Compound & Space group & Case & lab value & Method & Remark & Result \\
\hline
Cs2Pb2Br3I3 & Pmmm, No. 47 & at 1 gigapascals & Cs2Pb2Br3I3 (alloy, Pnma): band gap = 2.17 eV (film, 295 K, optical absorption) & HSE06@PBE & - & calculated band gap 1.4 eV \\
zinc-blende cadmium selenide & F-43m, No. 216 & - & CdSe (wurtzite, P63mc): bulk modulus = 53 GPa & r²SCAN & - & bulk modulus 52 GPa \\
MnGa4 & Im-3m, No. 229 & (001) in-plane biaxial strain of +3.6% & - & GGA-PBEsol & - & net magnetic moment 0.0 μB per atom \\
V4CN3 & P3m1, No. 156 & - & - & MACE-MPA-0 (machine-learned potential) & doubtful: it relaxed to a cell whose proportions differ from the given one's by over 8% & volume 11 Å³ per atom \\
TaWS2Se2 & P-6m2 & - & - & PBE+D3(BJ) & - & density 8.409 g/cm³; mean distance to the nearest neighbour 2.502 Å; lattice constant a 3.283 Å; lattice constant c 12.41 Å; mean distance from the W site to its 6 nearest neighbours 2.436 Å \\
MnFeNi2 & I-4m2 & +2.4% biaxial strain in the (001) plane & - & GGA-PBEsol & not the ground state & strain normal to the (001) plane -3.071 % \\
In3NPAs & P3m1, No. 156 & [0001] axis strained uniaxially by +1.5% & - & GGA-PBE & - & volume 24 Å³ per atom \\
Al2TeSe & R3m, No. 160 & - & - & PBEsol+D3+SOC & - & calculated band gap 0.6 eV \\
BaSnF6 & P2/m & - & - & r²SCAN & doubtful & hole mass (harmonic mean over directions) 0.840 m_e \\
PbZnS2 & P63mc & on the lattice of PbZnSe2 & - & rVV10 & - & hole mass (harmonic mean over directions) 0.897 m_e \\
CsRbLu2Se4 & P1, No. 1 & - & - & HSE06@PBE & - & calculated band gap 2.8 eV \\
Hf3V2CN4 & R-3m, No. 166 & - & - & PET-OMat-S (machine-learned potential) & - & bulk modulus 240 GPa \\